First-principles data

| Formula | Symmetry | Case | Method | Calculated E_g^dir [eV] | measured |
|---|---|---|---|---|---|
| Ca2Ge | Fm-3m | - | GW (G₀W₀@PBE) | 1.188 | - |
| CdZnSe2 | P-4m2 | at 4 GPa | HSE06@PBE | 1.925 | CdZnSe2 (alloy, F-43m) at ambient pressure: band gap = 2.1 eV (experimental value quoted from Adachi's 2009 compilation) |